DFT results

When Ca$_2$HgF$_6$ [Immm] (+1.2% biaxial strain parallel to (001)) is calculated with HSE06, the calculated minimum direct band gap is 5.132 eV. We ran optB88-vdW on Y$_2$GeO$_5$ [Cmc2$_1$] (+2% (001) biaxial strain, out-of-plane dimension fixed) and found that its calculated minimum direct band gap is 2.463 eV. We ran SCAN0 on ScTlSnBr$_6$ [P312] (uniaxial strain ∥ [1$\bar{1}$00]: +0.75%) and found that its calculated minimum direct band gap is 4.592 eV. When Ag$_2$AlGaS$_4$ [I$\bar{4}$] is calculated with WC, the calculated minimum direct band gap is 1.492 eV. We ran HSE06 on In5As4Sb [I-4] (+1.2% shear strain between [001] and [110]) and found that its calculated minimum direct band gap is 0.282 eV, its ΔE vs. the undeformed cell is 0.572 meV atom⁻¹ and its shearing stress (τ) is 0.513 GPa. When tetragonal rutile SnO$_2$ (+1.5% biaxial strain parallel to (100)) is calculated with HSE06, the calculated minimum direct band gap is 2.744 eV, the ΔE vs. the undeformed cell is 5.036 meV atom⁻¹ and the ⟨σ$_∥$⟩ (tension positive) is 4.449 GPa. In experiments on unstrained SnO2 (rutile, P42/mnm), the band gap is 3.7 eV. When Cs2BaCd2Se4 [C2/m] is calculated with DD-RSH-CAM, the calculated minimum direct band gap is 3.124 eV. We ran GLLB-SC on CaWO$_4$ [I4$_1$/a] (+3.38% shear deformation between [110] and [001]) and found that its calculated minimum direct band gap is 6.700 eV. When MgPdO$_3$ [P6$_3$22] is calculated with HSE06, the calculated minimum direct band gap is 3.233 eV and the hole eff. mass (directional harmonic avg.) is 2.556 m_0. When SrH$_2$PbO$_2$BrCl [Cm] is calculated with GW (G0W0@PBEsol), the calculated minimum direct band gap is 4.890 eV. When Li$_2$GeI$_4$ [C2/m] (in the Li$_2$SnI$_4$ lattice) is calculated with SCAN, the calculated minimum direct band gap is 2.771 eV. When ScInCO [P6$_3$mc] is calculated with HSE06, the calculated minimum direct band gap is 1.741 eV. When zinc-blende BP [F-43m] (-3% biaxial strain in the (110) plane) is calculated with TM, the calculated minimum direct band gap is 3.134 eV. In the lab, BP (F-43m) shows a smallest direct gap of 4.25 eV (film, photo- and electroreflectance). We ran GLLB-SC on CdZnSeTe [R3m] (+1.6% (10$\bar{1}$0) biaxial strain, out-of-plane dimension fixed) and found that its calculated minimum direct band gap is 1.175 eV. We ran HISS on In$_4$Ga$_3$P$_7$ [R3m] (in the In$_4$Ga$_3$As$_7$ lattice) and found that its calculated minimum direct band gap is 1.213 eV. We ran vdW-DF on Al$_2$CO [R$\bar{3}$m] and found that its calculated minimum direct band gap is 0.679 eV. We ran HSEsol on CuAt [F$\bar{4}$3m] and found that its calculated minimum direct band gap is 1.247 eV. When tetragonal SrTiO$_3$ [I4/mcm] (uniaxial strain ∥ [100]: +2%) is calculated with PBEsol0, the calculated minimum direct band gap is 3.950 eV. Measurements on unstrained SrTiO3 (perovskite, I4/mcm) find a band gap of 3.26 eV (single crystal, 3 K, optical absorption). We ran HSE06 on ZnAu2GeS4 [I-42m] (keeping the Ag2ZnGeS4 lattice) and found that its calculated minimum direct band gap is 0.693 eV. We ran revM11 on Ba$_2$PtO$_4$ [Pbam] and found that its calculated minimum direct band gap is 7.869 eV. We ran HSE12s+SOC on Ge$_5$Si [P2$_1$] and found that its calculated minimum direct band gap is 1.071 eV. We ran TASK on CsMgAgS2 [Cmme] (+1.5% biaxial strain in the (010) plane) and found that its calculated minimum direct band gap is 4.015 eV. When Au$_3$NbSe$_2$Te$_2$ [Cmm2] (in the Ag$_3$NbSe$_2$Te$_2$ lattice) is calculated with GW (G0W0@r2SCAN), the calculated minimum direct band gap is 1.881 eV. When Ag2CdSiS4 [Pmn21] (-1.2% biaxial strain in the (010) plane) is calculated with HSE06, the calculated minimum direct band gap is 2.251 eV. In experiments on unstrained Ag2CdSiS4 (Pmn21), the band gap is 2.56 eV (powder, diffuse reflectance).